## ZrCuAuIn (F-43m)
r²SCAN results
volume per atom: 18.0 Å3/atom

## monoclinic C₄H₆S₄ (P2₁/c)
r2SCAN+rVV10 results
volume per atom: 12.5 Å3/atom
experiment: volume 13.47 Å³/atom (293 K, diffraction)

## TcC5O5Br (Pnma)
r2SCAN+rVV10 results
volume per atom: 16.4 Å3/atom

## monoclinic V₃SBr₇ (Cm)
r2SCAN+U+rVV10 results
volume per atom: 25.5 Å3/atom

## trigonal BaPtAsO₆ (P312)
r²SCAN results
volume per atom: 14.5 Å3/atom

## hexagonal ScNi₂Al intermetallic (P6₃/mmc)
r²SCAN results
volume per atom: 14.2 Å3/atom

## monoclinic Be₂PtBr₈ (beryllium platinum bromide) (C2/m)
r2SCAN+rVV10 results
volume per atom: 26.6 Å3/atom

## triclinic C₂₀H₂₄BrNO₃ (P1)
r2SCAN+rVV10 results
volume per atom: 9.2 Å3/atom